{"formula": "hexagonal Li₃As", "sg": "P6₃/mmc, No. 194", "xc": "PET-OMat-S (machine-learned potential)", "volume [Å³/atom]": 16, "experiment": "volume 16.27 Å³/atom (diffraction)"}
{"formula": "trigonal MoReS₃Se", "sg": "P3m1, No. 156", "xc": "PBE+D3(BJ)", "volume [Å³/atom]": 18}